Simulation summary

orthorhombic CuGaO2 in Cmc21, No. 36, (001) in-plane biaxial strain of +0.5% by rev-vdW-DF2 -> volume 11.8 Å³/atom [expt.: unstrained CuGaO2 (R-3m): volume 11.32 Å³/atom (diffraction)]
tetragonal ZnCdTe2 in P-4m2, No. 115, (001) in-plane biaxial strain of +2.4% by bond-order (force field) -> volume 31.2 Å³/atom
tetragonal CoNiSnSi in P4mm, No. 99, (001) in-plane biaxial strain of -0.5% by PET-OMat-S (machine-learned potential) -> volume 14.0 Å³/atom
rhombohedral Pb2SnCd2Se5 in R3m, No. 160 by PET-MAD-S 1.6 (machine-learned potential) -> volume 26.3 Å³/atom
trigonal LaAl2N3 in P-3m1, No. 164 by PET-OMAD-S (machine-learned potential) -> volume 11.0 Å³/atom
NbTiCSi in P4/mmm by PET-MAD-S 1.6 (machine-learned potential) -> volume 13.6 Å³/atom
monoclinic Li2TaNbO6 in C2/m, No. 12 by PET-OMat-S (machine-learned potential) -> volume 12.8 Å³/atom
spinel Ni2GeO4, spin-polarized, FM by GGA-PBEsol -> volume 9.8 Å³/atom
trigonal GeSi3O8 in P312, No. 149, ordered P312 structure with 50% unlike-atom pairs by GGA-PBEsol -> volume 16.2 Å³/atom
trigonal Nb2S2SeTe in P3m1, No. 156 by PBE+D3(BJ) -> volume 20.8 Å³/atom
CdZnSSe in P3m1 by MACE-MPA-0 (machine-learned potential) -> volume 24.9 Å³/atom
trigonal CrVMoN3 in P3m1, No. 156, at p = 4.5 GPa by SevenNet-l3i5 (machine-learned potential) -> volume 9.1 Å³/atom
BaAl2ZrO6 in R32 by GGA-PBE -> volume 11.2 Å³/atom
orthorhombic Al4NP2As in Amm2, No. 38, at p = 8 GPa by GGA-PBE -> volume 17.1 Å³/atom
skutterudite IrSb3, uniaxial [111] strain of -1.6% by SevenNet-0 (machine-learned potential) -> volume 25.8 Å³/atom [expt.: unstrained IrSb3 (Im-3): volume 24.76 Å³/atom (diffraction)]
cubic SbTe in Fm-3m, No. 225, initial space group R-3m by DFT-LDA -> volume 30.2 Å³/atom
Ba2ZrPbO6 in P4/mmm by GGA-PBE -> volume 16.0 Å³/atom
rhombohedral AgScO2 in R-3m, No. 166 by DFT-LDA -> volume 11.9 Å³/atom
half-Heusler ThNiSn by GGA-PBEsol -> volume 22.9 Å³/atom [expt.: volume 23.31 Å³/atom (diffraction)]
cubic LiLaHfTiO6 in F-43m, No. 216, at p = 10 GPa by GGA-PBE -> volume 12.1 Å³/atom
orthorhombic In4AlSb5 in Imm2, No. 44, at p = 1.5 GPa by PET-OMAD-S (machine-learned potential) -> volume 32.3 Å³/atom
tetragonal Pb2TiSnO6 in I4mm, No. 107, uniaxial [100] strain of +1% by GGA-PBEsol -> volume 13.0 Å³/atom
tetragonal Mn2HgTe3 in I-4m2, No. 119 by GGA-PBEsol (remark: not the ground state) -> volume 31.6 Å³/atom
GaAlSb2 in P3m1 by GGA-PBE -> volume 30.1 Å³/atom